* PrMn2SiGe [Cmcm]: PBEsol (remark: doubtful: the run may have ended in a false, metastable or unconverged electronic or spin state) volume per atom 16.0 Å³/atom
* NbNi4Ga [C2/m], -1% biaxial strain in the (010) plane: r2SCAN electronic DOS in a window of about ±0.2 eV centered on the Fermi energy 0.599 states/eV per atom, energy difference ΔE with respect to the unstrained lattice 1.269 meV atom⁻¹, average in-plane stress (tensile positive) -1.871 GPa
* AlRh3Ca2 [R-3m]: HSE06 (remark: doubtful: it includes the strain energy of another functional's geometry) ΔEf -0.71 eV per atom
* GaZnNb4C2 [P-6m2]: HSEsol theoretical energy band gap 0.00 eV
* AuPtAl2Ba [I4mm]: rVV10 ΔEf -0.80 eV per atom
* PbAlO3 [P-31m]: MACE-MPA-0 (machine-learned potential) volume per atom 16.3 Å³/atom
* Sc2Sr3O5S [P4/mmm], +2.25% biaxial strain in the (001) plane: r²SCAN+D3(BJ) theoretical lowest direct band-gap energy E_dir 3.982 eV
* Ti6C5 [C2/m]: HSE06 theoretical energy band gap 0.00 eV
* PtSnHfSe3S3 [P1]: r2SCAN (remark: doubtful: it includes the strain energy of another functional's geometry) ΔEf -0.81 eV per atom
* Ir2Ru4MoW [Amm2]: MS-PBEl electronic DOS in a window of about ±0.2 eV centered on the Fermi energy 0.600 states/eV per atom
* TiSe [Pnma]: BEEF-vdW volume per atom 17.8 Å³/atom [observed: volume 17.56 Å³/atom (diffraction)]
* ZrPtZn [Cmcm]: rMS-RPBEl electronic DOS in a window of about ±0.2 eV centered on the Fermi energy 0.517 states/eV per atom
* Al2GaP3 [Imm2]: revM06 theoretical lowest direct band-gap energy E_dir 3.933 eV
* CdCu2SiSSe3 [Cm], +1.6% uniaxial strain along [100]: LDA lowest optical phonon frequency at Γ (imaginary shown as negative) 49.13 1/cm
* Ba3As5PN8O6 [P1]: MGGAC (remark: doubtful) directional harmonic mean hole mass ⟨1/mh*⟩⁻¹ 1.953 m0
* PbSe2 (lead diselenide) [I4/mcm]: HSE06 theoretical lowest direct band-gap energy E_dir 0.811 eV
* Al3GaAsSb3 [R3m], -1.5% uniaxial strain along [1-100]: PET-OMat-S+D3(BJ) (machine-learned potential) energy difference ΔE with respect to the unstrained lattice 1.525 meV atom⁻¹, tension-positive uniaxial stress -1.191 GPa
* AlGaS2Se [Cm]: LDA theoretical energy band gap 1.65 eV
* zinc blende gallium arsenide [F-43m], +6.75% shear strain between [001] and [110]: PBEsol lowest optical phonon frequency at Γ (imaginary shown as negative) 252.0 1/cm
* CaAgSb [F-43m]: PBEsol on HSE06 bands + spin-orbit coupling orientation-averaged electron mobility at room temperature 126.8 cm²/(V s), Tr(μh)/3 at room temperature 1012 cm²/(V s) [observed: CaAgSb (Pnma): hole mobility 173 cm²/(V s) (polycrystal, 6e+19 carriers per cm³, 322 K, Hall mobility, van der Pauw Hall effect)]
* Cs2LaAgBr6 [Fm-3m]: PBEsol theoretical energy band gap 3.20 eV
* Ag2PAsO6 [P-1]: r2SCAN conduction-band effective mass 0.41 m0
* BaO [F-43m]: r2SCAN (remark: without LO-TO splitting) top zone-centre optical mode 265 1/cm [observed: BaO (Fm-3m): highest zone-centre phonon 146 cm⁻¹ (infrared TO mode)]
* Sr2SF2 [P-3m1]: vdW-DF-C09 (remark: without LO-TO splitting) top zone-centre optical mode 291 1/cm
* RhCdTlF6 [P312]: rMS-RPBEl ΔEf -1.72 eV per atom
* AlCu2Ni2 [I4/mmm], +2% biaxial strain in the (001) plane: PBEsol volume per atom 11.3 Å³/atom
* VNbO5 [Ama2]: HSE06 conduction-band effective mass 0.78 m0
* LaLiO2 [R-3m]: WC lowest optical phonon frequency at Γ (imaginary shown as negative) 167.8 1/cm
* In3AlP3Bi [R3m]: MN15-L directional harmonic mean hole mass ⟨1/mh*⟩⁻¹ 0.146 m0
* CsRbPbBrI3 [Imm2]: r2SCAN ΔEf -1.52 eV per atom
* Mg3N2 (magnesium nitride) [R-3c], +1% uniaxial strain along [0001]: PBEsol (remark: without LO-TO splitting) top zone-centre optical mode 550 1/cm
* ScAgS2 [P-421m]: PET-MAD-S 1.6 (machine-learned potential) K0 71 GPa